Simulation summary

## Au2BrI in P-42_1m
r2SCAN+D3(BJ) results
remark: without LO-TO splitting
highest-frequency Γ mode without LO–TO splitting: 228 cm⁻¹

## Mg2Mn2SeTe3 in P-4m2, at the lattice parameters of Mg2Zn2SeTe3
DFT-PBEsol results
remark: without LO-TO splitting
highest-frequency Γ mode without LO–TO splitting: 310 cm⁻¹

## AuTa in Cmcm
DFT-r2SCAN results
remark: without LO-TO splitting
highest-frequency Γ mode without LO–TO splitting: 176 cm⁻¹

## AlAs4In4P in Imm2
DFT-HSE06 results
remark: without LO-TO splitting
highest-frequency Γ mode without LO–TO splitting: 357 cm⁻¹

## Al3AsGaN3 in P3m1
DFT-HSE06 results
remark: without LO-TO splitting
highest-frequency Γ mode without LO–TO splitting: 730 cm⁻¹

## MgP2Sr2 in Cmc2_1
PET-MAD-S 1.6 (machine-learned potential) results
remark: without LO-TO splitting
highest-frequency Γ mode without LO–TO splitting: 326 cm⁻¹

## C3SiTiV in P3m1, under 6 GPa
DFT-PBEsol results
remark: without LO-TO splitting
highest-frequency Γ mode without LO–TO splitting: 812 cm⁻¹

## Sn3Pb2Si3 in Amm2, at 1 GPa
DFT-r2SCAN results
remark: without LO-TO splitting
highest-frequency Γ mode without LO–TO splitting: 396 cm⁻¹

## Br4GeK2 in C2/m, under biaxial strain of -1% in the (001) plane
DFT-PBEsol results
remark: without LO-TO splitting
highest-frequency Γ mode without LO–TO splitting: 159 cm⁻¹

## LiNbO3-type MgO3Ti in R3c, +1% uniaxial strain parallel to [11-20]
DFT-PBEsol results
remark: without LO-TO splitting
highest-frequency Γ mode without LO–TO splitting: 779 cm⁻¹
measured: unstrained MgO3Ti (R-3): highest zone-centre phonon = 714 cm⁻¹ (powder, 293 K, Raman spectroscopy)

## GaInSb2 in P-4m2
PET-OMat-S (machine-learned potential) results
remark: without LO-TO splitting
highest-frequency Γ mode without LO–TO splitting: 199 cm⁻¹

## F8MgY2 in C2/m, +1.5% uniaxial strain parallel to [010]
DFT-PBEsol results
remark: without LO-TO splitting
highest-frequency Γ mode without LO–TO splitting: 596 cm⁻¹

## CdLa3O in Pm-3m, uniaxial strain ∥ [110]: +2%, transverse dimensions constant
DFT-PBEsol results
remark: without LO-TO splitting
highest-frequency Γ mode without LO–TO splitting: 354 cm⁻¹

## CuMoO4-III in P-1, under biaxial strain of -3% in the (010) plane
DFT-r2SCAN results
remark: not the ground state; without LO-TO splitting
highest-frequency Γ mode without LO–TO splitting: 886 cm⁻¹

## Ti5Zn in P-6m2
DFT-PBEsol results
remark: without LO-TO splitting
highest-frequency Γ mode without LO–TO splitting: 255 cm⁻¹

## Cu2Ir2Pt in C2/m
DFT (LDA) results
remark: without LO-TO splitting
highest-frequency Γ mode without LO–TO splitting: 260 cm⁻¹

## MgSe4Zn3 in P-4m2, at the lattice parameters of MgZn3S4
DFT-PBEsol results
remark: without LO-TO splitting
highest-frequency Γ mode without LO–TO splitting: 396 cm⁻¹

## MgIn2ZrN4 in I-42m
HSE12 results
remark: without LO-TO splitting
highest-frequency Γ mode without LO–TO splitting: 714 cm⁻¹

## TaNb2Ga in P4/mmm
PET-OMAD-S (machine-learned potential) results
remark: without LO-TO splitting
highest-frequency Γ mode without LO–TO splitting: 218 cm⁻¹

## Cd4PbSTe4 in R3m
PET-OMAD-S (machine-learned potential) results
remark: without LO-TO splitting
highest-frequency Γ mode without LO–TO splitting: 255 cm⁻¹

## thortveitite-type O7Sc2Si2, under biaxial strain of -1.2% in the (001) plane
DFT-PBEsol results
remark: without LO-TO splitting
highest-frequency Γ mode without LO–TO splitting: 1145 cm⁻¹

## CuAg2C3N3S3 in Cm, +2.4% biaxial strain in the (001) plane
DFT-PBEsol results
remark: without LO-TO splitting
highest-frequency Γ mode without LO–TO splitting: 2163 cm⁻¹

## wurtzite AlN in P6_3mc, -1% uniaxial strain parallel to [0001]
PET-OMat-S (machine-learned potential) results
remark: without LO-TO splitting
highest-frequency Γ mode without LO–TO splitting: 715 cm⁻¹
measured: AlN (F-43m): highest zone-centre phonon = 646 cm⁻¹ (film, infrared spectroscopic ellipsometry)

## P-AlCTi3
DFT-r2SCAN results
remark: without LO-TO splitting
highest-frequency Γ mode without LO–TO splitting: 693 cm⁻¹